## Nb2Se, (100) film, about 14 Å thick, with V for the outermost Nb
r2SCAN results
calculated VBM–CBM gap: 0.00 eV

## In3Sc3Sb2Te4 (space group P-1, no. 2)
PBEsol results
mean atomic volume: 27.9 Å^3/atom

## Sc5GeTe4 (space group I4/m), (100) surface, 18.2 Å film
LDA results
WF: 3.55 eV

## Ga4In2Te3S3 (space group Cm, no. 8)
LDA results
calculated VBM–CBM gap: 0.94 eV

## intermetallic Mg2ZnGa9 (space group P4/mmm, no. 123)
HSE12s results
N(E) within ~0.4 eV of EF: 0.322 states/eV per atom

## GeSiC (space group I41md), (110) surface, 7.1 Å film
HSE06 results
ionization potential: 5.54 eV

## intermetallic Nb6Mo5Mn (space group Immm, no. 71), (001) surface, 20.2 Å thin film
HSE06 results
calculated VBM–CBM gap: 0.00 eV

## intermetallic RuSn2 (space group I4/mcm, no. 140)
SevenNet-l3i5 (machine-learned potential) results
mean atomic volume: 20.1 Å^3/atom
experiment: volume 19.37 Å³/atom (diffraction)